Simulation summary

We ran DFT-PBEsol on HfTiAg₂ in P4mm and found that its resistivity at 300 K is 16.3 μΩ cm.
We ran DFT-PBEsol on W₃VC₄ in Amm2 and found that its resistivity at 300 K is 21.2 μΩ cm.
When Ge₃C in P3m1 is calculated with DFT-r2SCAN, the resistivity at 300 K is 54.6 μΩ cm.
When CuIn in P-1 (on the lattice of AuIn) is calculated with DFT-PBEsol, the resistivity at 300 K is 17.7 μΩ cm.
We ran DFT-PBEsol on Zr₄AlSn in I422 and found that its resistivity at 300 K is 43.4 μΩ cm.
When Zr₄NiSn in I422 (on the lattice of Zr4NiGe) is calculated with DFT-r2SCAN, the resistivity at 300 K is 103.0 μΩ cm.
We ran DFT-r2SCAN on RuIr₂CuAl₄ in P4mm and found that its resistivity at 300 K is 8.7 μΩ cm.
When SrZnSi₃ in I4mm is calculated with DFT-PBEsol, the resistivity at 300 K is 15.7 μΩ cm.
When Ba₂Li in I4/mcm is calculated with DFT-PBEsol (remark: doubtful), the resistivity at 300 K is 170.2 μΩ cm.
We ran DFT-PBEsol on WVSi₂ in P6̄m2 (remark: doubtful: two programs disagree under PBEsol) and found that its resistivity at 300 K is 20.2 μΩ cm.
We ran DFT-PBEsol on ZrAuInSn in Pmmm and found that its resistivity at 300 K is 21.3 μΩ cm.
When Mo₆CuAl in Pm3̄ is calculated with DFT-r2SCAN, the resistivity at 300 K is 65.4 μΩ cm.
We ran DFT-r2SCAN on VGe₂ in I4/mmm and found that its resistivity at 300 K is 14.0 μΩ cm.
When LuY₂Cu in P4/mmm is calculated with DFT-r2SCAN, the resistivity at 300 K is 95.4 μΩ cm.
When Nb4Ru2Mo3 in P-3m1 is calculated with DFT-PBEsol, the resistivity at 300 K is 27.2 μΩ cm.
We ran DFT-r2SCAN on HfTi₂ in P6/mmm (on the lattice of HfZr2) (remark: doubtful) and found that its resistivity at 300 K is 115.9 μΩ cm.
We ran DFT-PBEsol on PtNiSi in P3m1 (+2.4% uniaxial strain along [1-100]) and found that its resistivity at 300 K is 11.9 μΩ cm. Experiment gives unstrained PtNiSi (P-62m) a resistivity of 273 μΩ cm (polycrystal, 300 K, four-probe).
When ZrAuIn in P6₃/mmc is calculated with DFT-r2SCAN, the resistivity at 300 K is 37.0 μΩ cm.
When TaNbGe in I4mm is calculated with DFT-r2SCAN, the resistivity at 300 K is 24.0 μΩ cm.
We ran DFT-PBEsol on GaAlAs₂ in R3̄m and found that its resistivity at 300 K is 32.6 μΩ cm.
We ran DFT-r2SCAN on Ta₂NiAl₃ in P6₃/mmc and found that its resistivity at 300 K is 17.8 μΩ cm.
We ran DFT-r2SCAN on Ni₂AgSn in P6₃/mmc (on the lattice of Ni2InSn) and found that its resistivity at 300 K is 13.7 μΩ cm.
We ran DFT-r2SCAN on Mo₄ZnSiC₂ in P6̄m2 and found that its resistivity at 300 K is 58.3 μΩ cm.
We ran DFT-r2SCAN on Ti₄NiCu in P4/mmm and found that its resistivity at 300 K is 32.2 μΩ cm.
When Ti₄CN₂O in P2/m is calculated with DFT-PBEsol, the resistivity at 300 K is 17.5 μΩ cm.
We ran DFT-PBEsol on Zr₂CO in R3m and found that its resistivity at 300 K is 28.5 μΩ cm.
We ran DFT-r2SCAN on Ti₃V in Cmcm (remark: doubtful) and found that its resistivity at 300 K is 150.0 μΩ cm.
When AgAl in P4₂/mmc is calculated with DFT-PBEsol, the resistivity at 300 K is 9.5 μΩ cm.
When Hf₃ZrO in Pm3̄m is calculated with DFT-r2SCAN (remark: doubtful: two programs disagree under PBEsol), the resistivity at 300 K is 20.0 μΩ cm.
When PtCdAg₂ in P4mm is calculated with DFT-r2SCAN (remark: doubtful), the resistivity at 300 K is 3.9 μΩ cm.
We ran DFT-PBEsol on ScAu5Si in P4/mmm and found that its resistivity at 300 K is 16.8 μΩ cm.
We ran DFT-PBEsol on TiNbCu₂ in P4/mmm and found that its resistivity at 300 K is 20.3 μΩ cm.